Simulation summary

Compound  Space group  Case  Method  Remark  Result  expt.
Cs₂PdF₆  P3̄m1  at 5 GPa  DFT-HSE06  -  calculated minimum direct band gap 4.415 eV  -
cadmium germanium phosphide chalcopyrite  -  -1.5% [001] uniaxial strain, lateral dimensions fixed  DD-RSH-CAM  -  calculated minimum direct band gap 1.739 eV  unstrained CdGeP2 (chalcopyrite, I-42d): band gap 1.72 eV (298 K, direct)
Na3PS4  Pmn21  -  DFT-r2SCAN  -  calculated minimum direct band gap 3.290 eV  Na3PS4 (P-421c): band gap 4.05 eV (powder, UV-vis diffuse reflectance)
W₃Te₅Se  Cm  -  DFT-HSE06  -  calculated minimum direct band gap 1.480 eV  -
Pb₂AlNbO₆  Fm3̄m  +3.6% shear deformation between [001] and [110]  DFT-HSE06  -  calculated minimum direct band gap 3.581 eV  -
Hf₂ZrS₃Se₃  P3m1  at 2 GPa  DD-PBE0  -  calculated minimum direct band gap 1.456 eV  -
Cd₂MgHg₂ZnS₆  Cm  -3% (001) biaxial strain, out-of-plane dimension fixed  DFT-HSE06  -  calculated minimum direct band gap 1.968 eV  -
chalcopyrite magnesium silicon arsenide  I4̄2d  -0.8% biaxial strain parallel to (100)  DFT-HSE06  -  calculated minimum direct band gap 1.792 eV  unstrained MgSiAs2 (I-42d): band gap 1.83 eV
MnPbO₃  R3̄  -  DFT-HSE06  doubtful: it relaxed to a cell whose proportions differ from the given one's by over 8%  calculated minimum direct band gap 3.612 eV; largest atomic spin magnetic moment 2.713 Bohr magnetons  -
Al₃P₂Sb  I4̄m2  +1% biaxial strain parallel to (001)  DFT-r2SCAN  -  calculated minimum direct band gap 1.508 eV  -
ordered Ga₀.₆₂₅Al₀.₃₇₅Sb  P3m1  -  DFT-HSE06  -  calculated minimum direct band gap 0.886 eV  -
SrMg₂P₂  P3̄m1  under uniaxial strain of +1.6% in the [0001] direction  DFT-HSE06  -  calculated minimum direct band gap 2.884 eV  -
wurtzite beryllium oxide  P6₃mc  -1.5% biaxial strain parallel to (112̄0)  DFT-HSE06  -  calculated minimum direct band gap 9.741 eV  unstrained BeO (P63mc): band gap 10.6 eV
CsPN2  Fd-3m  -  TASK  -  calculated minimum direct band gap 4.201 eV  -
Ba2LaTaO6  R-3  +1.2% biaxial strain in the (10-10) plane  DFT-PBEsol  -  calculated minimum direct band gap 3.747 eV  -
GaAlO3  R3m  -  HSE06+D3(BJ)  -  calculated minimum direct band gap 3.617 eV  GaAlO3 (alloy, R-3c): band gap 6.45 eV (film, XPS energy-loss onset)
barium hexafluorosilicate (BaSiF₆)  R3̄m  +3% [0001] uniaxial strain, lateral dimensions fixed  DFT-r2SCAN  -  calculated minimum direct band gap 8.539 eV  -
AgCuAl₂Te₄  I4̄  -  HISS+SOC  -  calculated minimum direct band gap 2.250 eV  -
ordered ZrS₀.₅SeTe₀.₅  Pm  under uniaxial strain of +0.8% in the [001] direction  HSE12  -  calculated minimum direct band gap 0.816 eV  -
Ba3Sb2  P-3m1  on the lattice of Ba3Bi2  DD-RSH-CAM  -  calculated minimum direct band gap 1.300 eV  -
K₂MgSiS₄  I4̄2m  -  DD-PBE0  -  calculated minimum direct band gap 5.754 eV  -
ordered In₀.₆Al₀.₄P₀.₂As₀.₈  R3m  -  LAK  -  calculated minimum direct band gap 1.401 eV  -
NbIrCuAl  F4̄3m  -  HISS  -  calculated minimum direct band gap 1.736 eV; arithmetic mean of the Voigt and Reuss shear moduli 58.41 GPa; E_VRH 161.4 GPa; single-crystal elastic constant C11 255.6 GPa; single-crystal elastic constant C12 211.7 GPa; single-crystal elastic constant C44 109.7 GPa  -
ordered ZnSe₀.₅Te₀.₅  Pmm2  -  DFT-HSE06  -  calculated minimum direct band gap 2.005 eV  ZnSe0.5Te0.5 (alloy, F-43m): band gap 2.3 eV
CdMg₂Se₃  Immm  -  optB86b-vdW  -  calculated minimum direct band gap 0.727 eV  -
hexagonal tungsten disilicide  -  -  B3PW91  -  calculated minimum direct band gap 1.557 eV  -
barium trisulfide (BaS₃)  P4̄2₁m  -  WC  -  calculated minimum direct band gap 1.296 eV  BaS3 (P-421m): optical gap 2.6 eV (give or take 0.1, at room temperature, from a Tauc plot of transmittance, on a polycrystalline film)
CSe  Pnma  -  vdW-DF2  -  calculated minimum direct band gap 2.597 eV  -
BeZn₇S₅Se₃  P3m1  -  DSH  -  calculated minimum direct band gap 3.369 eV  -
CsSnH  P21/m  -  PBEsol+SOC  -  calculated minimum direct band gap 0.757 eV  -
Ba3SrC8  C2  +1.8% shear strain between [100] and [010]  DFT-HSE06  -  calculated minimum direct band gap 3.573 eV; strain energy 0.641 meV atom⁻¹; τ_shear 0.494 GPa  -
ordered Sc₀.₇₅In₀.₂₅N  Pm3̄m  at 6 GPa  GW (G₀W₀@HSE06)  -  calculated minimum direct band gap 1.626 eV  -